crystal	symmetry	system	method	remark	result	experiment
Ba3SrBi2O	Immm	-	HSE06	-	mean Sr NN distance 2.587 angstrom	-
CrTiAs2	P-3m1	in the CrHfAs2 lattice	optPBE-vdW	-	total magnetic moment per atom 0.0 Bohr magnetons per atom	-
Ti2NbV2Fe	C2/m	-	r2SCAN	doubtful: the average over energy may be far from the value at the Fermi level itself, and can even change the other way	DOS within ~0.2 eV of EF 0.791 states/eV per atom	-
CrB-type YGe	-	(001) biaxial strain, ε = +1.6%	vdW-DF3-opt1	without LO-TO splitting	highest phonon wavenumber at q = 0 (without LO–TO splitting) 206 cm-1	-
HfTi2Pt4P4	I-42m	-	r2SCAN	-	hole eff. mass (directional harmonic avg.) 0.487 m₀	-
Ti3NbN4	I4/mmm	-	GFN1-xTB (tight binding)	-	G_Hill 116.9 GPa; E_Hill 302.9 GPa; C11 443.0 GPa; C12 172.0 GPa; C13 157.1 GPa; C33 373.7 GPa	-
TaIrSi	F-43m	-	LDA	doubtful	static dielectric constant κ 25	-
Ca2SrBr6	P-62m	-	PBE0	-	calculated band gap 5.7 eV	-
SbS2	C2/m	(001) biaxial strain, ε = -1%	r²SCAN+D3(BJ)	without LO-TO splitting	highest phonon wavenumber at q = 0 (without LO–TO splitting) 484 cm-1	-
Ag5Sn	R32	-	HSE06	-	wavenumber of the lowest-lying optical phonon at the Brillouin zone centre (negative if imaginary) 64.98 cm-1	-
Ag2ZnSiTe4	I-4	-	PET-OMat-S (machine-learned potential)	without LO-TO splitting	highest phonon wavenumber at q = 0 (without LO–TO splitting) 321 cm-1	-
AgHfPO5	C2/c	-	PBEsol	-	E_f -2.4 eV/atom	-
wurtzite ZnO	P63mc	-1% uniaxial strain along [1-100]	r2SCAN	-	elastic strain energy 0.435 meV per atom; stress along the uniaxial loading direction (positive for tension) -1.170 GPa	-
hexagonal diamond Si	P63/mmc	+1% uniaxial strain along [0001]	PBEsol	without LO-TO splitting	highest phonon wavenumber at q = 0 (without LO–TO splitting) 502 cm-1	unstrained Si (4-layer polytype, P63/mmc): highest zone-centre phonon = 516 cm⁻¹ (powder, Raman at room temperature)
Pd5AuAg2	P2/m	-	HSE06	-	calculated band gap 0.0 eV	-
MgRhNi2C	P4/mmm	-	PET-OMat-S (machine-learned potential)	-	atomic volume 12 Å³/atom	-
KCaBiI6	P312	(0001) biaxial strain, ε = -0.8%	r2SCAN	without LO-TO splitting	highest phonon wavenumber at q = 0 (without LO–TO splitting) 181 cm-1	-
CoPd	P4/mmm	-	r2SCAN	without LO-TO splitting	highest phonon wavenumber at q = 0 (without LO–TO splitting) 225 cm-1	-
Cu9SnRh2	Immm	-	r2SCAN	-	DOS within ~0.4 eV of EF 0.484 states/eV per atom; frequency of the highest optical mode at Γ in the computed cell 241.3 cm-1; mixing enthalpy with respect to I4/mmm Cu3Sn and I4/mmm Cu3Rh -17.55 meV per atom	-
TiNbRu4Al2	P4/mmm	-	GAM	-	atomic volume 14 Å³/atom	-
W3Ta	Pm-3n	-	PBEsol	-	electrical resistivity at 300 K 40 μΩ-cm	-
ZnCd2HgSe4	Pmm2	-	PBEsol	without LO-TO splitting	highest phonon wavenumber at q = 0 (without LO–TO splitting) 206 cm-1	-
Ti3WIr2	P4/mmm	-	MACE-MPA-0 (machine-learned potential)	-	wavenumber of the lowest-lying optical phonon at the Brillouin zone centre (negative if imaginary) 77.68 cm-1	-
B2Al2NP3	C2	-	HSE06	-	average distance from P to its 2 nearest neighbors 2.017 angstrom	-
Cd2Hg2SSe3	P3m1	-	r²SCAN+D3(BJ)	-	atomic volume 28 Å³/atom	-
Zr3In2Ga	P4/mmm	-	r2SCAN	-	density 7.606 g/cm3; avg. NN distance rNN 3.021 angstrom; a-axis length 3.116 angstrom; c lattice constant 12.89 angstrom; average distance from the Ga site to its 12 nearest neighbors 2.989 angstrom	-
ZrGe2O6	P-31m	-	MACE-MPA-0 (machine-learned potential)	-	wavenumber of the lowest-lying optical phonon at the Brillouin zone centre (negative if imaginary) 160.2 cm-1	-
MgAgGaSe3	Cm	-	HISS	-	calculated band gap 1.7 eV	-
AgAlSeTe	I212121	-	r2SCAN	without LO-TO splitting	highest phonon wavenumber at q = 0 (without LO–TO splitting) 347 cm-1	-
rutile VO2	P42/mnm	-	HSE06	-	wavenumber of the lowest-lying optical phonon at the Brillouin zone centre (negative if imaginary) -159.6 cm-1	-
SrLa2ZrO6	R-3	-	PBEsol	-	elastic Debye temperature θD 392.3 K	-
Cu2ZnSiO4	C2/m	-	PBEsol	doubtful	hole eff. mass (directional harmonic avg.) 2.078 m₀	-